First-principles data

DFT (r2SCAN) gives cubic perovskite SrSnO3 a V/N of 13.5 Å^3/atom. When SrSnO3 (Pnma) is measured, the volume is 13.13 Å³/atom (diffraction).